Simulation summary

At the HSE06 level, Y4Al4O11 (P1) shows a calculated min. direct gap of 3.01 eV.
At the HSE06 level, fluorite-type BaF2 shows a calculated min. direct gap of 8.95 eV and a calculated fundamental gap including spin–orbit effects of 8.81 eV. Measurements on it find a smallest direct gap of 11.0 eV (far-UV reflectance) and a band gap of 10.6 eV (probably a direct gap, at 298 K, by two-photon absorption).
According to HSE06, Ag3AuTe2 (I4132) has a calculated min. direct gap of 0.59 eV and a calculated fundamental gap including spin–orbit effects of 0.45 eV. Experiment gives Ag3AuTe2 (I4132) a band gap of 0.58 eV (cubic petzite, powder, 300 K, UV-Vis-NIR diffuse reflectance).
At the HSE06 level, Ga4Al2O9 (C2/m) shows a calculated min. direct gap of 4.83 eV, a calculated fundamental gap including spin–orbit effects of 4.79 eV, a ρ_calc of 5.24 g/cm^3 and a decomposition energy (negative if stable) of 2 meV atom⁻¹.
According to HSE06, tetragonal LaOCl (P4/nmm) has a calculated min. direct gap of 5.76 eV, a calculated fundamental gap including spin–orbit effects of 5.70 eV, a ρ_calc of 5.38 g/cm^3 and a decomposition energy (negative if stable) of -191 meV atom⁻¹. When it is measured, the density is 5.41 g/cm³.
At the r2SCANh level, NaInTe2 (I4/mcm) shows a calculated min. direct gap of 1.70 eV, a calculated fundamental gap including spin–orbit effects of 1.44 eV, a ρ_calc of 5.14 g/cm^3 and a decomposition energy (negative if stable) of 10 meV atom⁻¹.
According to HSE06, Sr16BiSc15O40 (Cm) has a calculated min. direct gap of 4.19 eV and a calculated fundamental gap including spin–orbit effects of 3.92 eV.
At the HSE06 level, Dy6MoO12 (R-3) (remark: 4f levels left out) shows a calculated min. direct gap of 3.80 eV.
According to HSE06+D3, HfSe2 (P-3m1) has a calculated min. direct gap of 2.06 eV, a calculated fundamental gap including spin–orbit effects of 0.66 eV, a ρ_calc of 7.86 g/cm^3 and a decomposition energy (negative if stable) of -169 meV atom⁻¹. As measured, it has a smallest direct gap of 2.02 eV (1T, reflectivity), a band gap of 1.1 eV and a density of 7.46 g/cm³.
At the HSE06 level, SiO2 (C2/m) shows a calculated min. direct gap of 7.73 eV. In experiments on SiO2 (P42/mnm), the optical gap is 8.75 eV (single crystal, 290 K, optical absorption threshold).
At the HSE06 level, Ti8O13 (R-3) shows a calculated min. direct gap of 0.64 eV.
At the HSE06 level, monoclinic LaTaO4 (P21/c) shows a calculated min. direct gap of 5.24 eV, a calculated fundamental gap including spin–orbit effects of 5.08 eV, a ρ_calc of 7.79 g/cm^3 and a decomposition energy (negative if stable) of -54 meV atom⁻¹.